WC gives monoclinic LiPSe₂ (Cc) (under biaxial strain of +1.6% in the (100) plane) a calculated smallest direct gap of 1.038 eV.

PBE+U predicts that rhombohedral SrV₂B₂O₇ (R32) has a ΔHf of -2.8 eV atom⁻¹.

GGA-PBEsol gives tetragonal TiNbO₄ (P-4m2) (under 1.5 GPa pressure) a mean atomic volume of 10 Å3/atom.

GGA-PBE predicts that orthorhombic CoRh₂CuAl₈ (Cmmm) (under biaxial strain of -3% in the (100) plane) has a N(E) within ~0.4 eV of EF of 0.442 states/eV per atom and an average in-plane stress (tensile positive) of -7.229 GPa.

vdW-DF-C09 gives CaCdZn2O4 (Amm2) (+3% biaxial strain in the (010) plane) a calculated energy gap of 0.7 eV.

GGA-PBE predicts that trigonal CoZnOS (P3m1) (under biaxial strain of +1.2% in the (0001) plane) has a magnetization M of 0.7 μB per atom.

GGA-PBE predicts that alpha-titanium (P6₃/mmc) has a mean atomic volume of 17 Å3/atom. Measurements on Ti (P63/mmc) find a volume of 17.66 Å³/atom (diffraction).

GGA-PBE gives orthorhombic TiMoN₂ (Pmm2) (lattice parameters set to CrMoN₂ values) a N(E) within ~0.2 eV of EF of 0.070 states/eV per atom.

SevenNet-l3i5 (machine-learned potential) predicts that monoclinic Ge₈S₃Se₂Te₃ (C2/m) has a mean atomic volume of 24 Å3/atom.

PBE0@PBE predicts that double perovskite Rb₂AgSbCl₆ (under biaxial strain of -1.2% in the (111) plane) has a calculated energy gap of 2.9 eV.

DFT-LDA gives rhombohedral SnBi₂P₂I₂ (R3m) a N(E) within ~0.2 eV of EF of 0.552 states/eV per atom.

r²SCAN predicts that B2 AuZn (Pm-3m) (remark: doubtful) has an average vF of 15.87 10⁵ m/s.